DFT-LDA predicts that Ge2Si in P3m1 (-1.5% biaxial strain in the (0001) plane) has an average volume per atom of 20.9 Å³ per atom.
rVV10 predicts that W2Re2S7Se in P3m1 has an average volume per atom of 18.8 Å³ per atom.
r2SCAN meta-GGA gives Ca2F2S in P-3m1 an average volume per atom of 17.3 Å³ per atom.
HSE12s predicts that the Al-Ru compound Al2Ru in Pmmm has an average volume per atom of 13.7 Å³ per atom.
BEEF-vdW gives Ta2W4Mo in R-3m (+1.6% uniaxial strain along [0001]) an average volume per atom of 16.7 Å³ per atom.
MACE-MPA-0+D3(BJ) (machine-learned potential) gives Al2Ga2Se5Te in Cm an average volume per atom of 23.8 Å³ per atom.
r2SCAN meta-GGA gives ordered Sn0.5Ge2.5Nb2 in R3m an average volume per atom of 19.4 Å³ per atom.
DFT (PBEsol) gives the indium cadmium bismuth bromide InCdBiBr6 in P312 an average volume per atom of 34.9 Å³ per atom.
PET-OMat-S+D3(BJ) (machine-learned potential) gives trigonal elemental selenium in P3121 (-2.25% isotropic strain within the (10-10) plane) an average volume per atom of 24.9 Å³ per atom. As measured, unstrained Se (P3121) has a volume of 27.26 Å³/atom (diffraction).
DFT-LDA predicts that BeSb2Si in I-42d has an average volume per atom of 23.5 Å³ per atom.
r2SCAN+D3(BJ) predicts that COS (carbon oxysulfide) in R3m has an average volume per atom of 20.8 Å³ per atom.
PET-MAD-S 1.6 (machine-learned potential) gives AlAsPSc in R3m (+1% isotropic strain within the (11-20) plane) an average volume per atom of 24.8 Å³ per atom.
DFT (PBEsol) predicts that the cesium gold bromide Cs3AuBr2 in Immm has an average volume per atom of 46.1 Å³ per atom.
r2SCAN meta-GGA gives HfSiGe2O8 in C2/m an average volume per atom of 9.7 Å³ per atom.
r2SCAN meta-GGA gives Sr2OI2 in Ibam (+1% biaxial strain in the (100) plane) an average volume per atom of 32.3 Å³ per atom. As measured, unstrained Sr2OI2 (Ibam) has a volume of 31.09 Å³/atom (173 K, diffraction).
SCAN predicts that the lithium yttrium sulfide LiYS2 in I41/amd has an average volume per atom of 20.5 Å³ per atom.
r2SCAN+SOC predicts that the Nb-Ir-Sn compound Nb6IrSn in Pm-3 has an average volume per atom of 17.8 Å³ per atom.
CHGNet 0.3.0 (machine-learned potential) predicts that the calcium lanthanum niobium oxide Ca2LaNbO6 in R3 (at 4 GPa) has an average volume per atom of 14.3 Å³ per atom.
HSE06 hybrid DFT gives the zinc silicide Zn4Si in Im-3m an average volume per atom of 18.6 Å³ per atom.
r2SCAN meta-GGA predicts that Cd4SnSe5 in I4/mmm has an average volume per atom of 23.8 Å³ per atom.
DFT (PBEsol) gives the Ru-Rh-Al compound RuRh2Al3 in P4/mmm an average volume per atom of 13.1 Å³ per atom.
DFT (PBEsol) predicts that NaCaAsO4 in I-4 has an average volume per atom of 17.4 Å³ per atom. As measured, NaCaAsO4 (Pnma) has a volume of 14.32 Å³/atom (173 K, diffraction).
DFT (PBEsol) predicts that Br5ClCs2Ru in I4mm has an average volume per atom of 31.9 Å³ per atom.
r2SCAN meta-GGA gives AsCd3ClI2 in Pm an average volume per atom of 35.5 Å³ per atom.
HSE06 hybrid DFT predicts that In4AlGaP2As4 in Cm (-1.5% biaxial strain in the (001) plane) has an average volume per atom of 25.1 Å³ per atom.
SevenNet-l3i5+D3(BJ) (machine-learned potential) gives Li2ZrCl6 in R-3 an average volume per atom of 22.2 Å³ per atom.
PBEsol+D3(BJ) gives Sr2BaAl in P4mm an average volume per atom of 39.8 Å³ per atom.
DFT (PBEsol) predicts that the iron cobalt aluminum carbide FeCo2AlC in P4/mmm has an average volume per atom of 10.0 Å³ per atom.
r2SCAN meta-GGA gives MgGeP2 (magnesium germanium diphosphide) in I-42d an average volume per atom of 22.0 Å³ per atom.
Stillinger-Weber (force field) predicts that ordered Cd0.5Hg0.5Se in P-4m2 (at 8 GPa) has an average volume per atom of 24.6 Å³ per atom.
DFT (PBEsol) gives the Ta-Al-Ru compound TaAlRu3 in Cmcm an average volume per atom of 14.3 Å³ per atom.
PBEsol0 gives the Rb-Mg-Bi compound RbMgBi in P4/nmm an average volume per atom of 34.7 Å³ per atom.